[DFT-PBEsol] trigonal LuF3 (P-3m1, trigonal) (remark: doubtful): lattice constant a = 3.808 Å, lattice constant c = 4.204 Å, mean distance to the nearest neighbour = 2.174 Å
[DFT-PBEsol] rhombohedral IrMo (R-3m, rhombohedral), +4.5% biaxial strain parallel to (0001): lattice constant a = 2.855 Å, lattice constant c = 13.24 Å, density = 15.35 g/cm³, mean distance to the nearest neighbour = 2.755 Å, shortest distance from Ir to its first shell of neighbours = 2.755 Å, longest distance from Ir to its first shell of neighbours = 2.855 Å
[DFT-PBEsol] ScCu2InS4 (I-4): lattice constant a = 5.445 Å, lattice constant c = 11.11 Å, density = 4.188 g/cm³, mean distance to the nearest neighbour = 2.334 Å, shortest distance from S to its first shell of neighbours = 2.292 Å, longest distance from S to its first shell of neighbours = 2.473 Å
[PBE+U] monoclinic FeK2F5 (C2/m, monoclinic): lattice constant a = 13.26 Å, lattice constant b = 5.823 Å, lattice constant c = 7.454 Å, β of the conventional cell = 118.0 ° [measured: a = 13.092, b = 5.731, c = 7.311 Å (powder diffraction, on the paper's own axes)]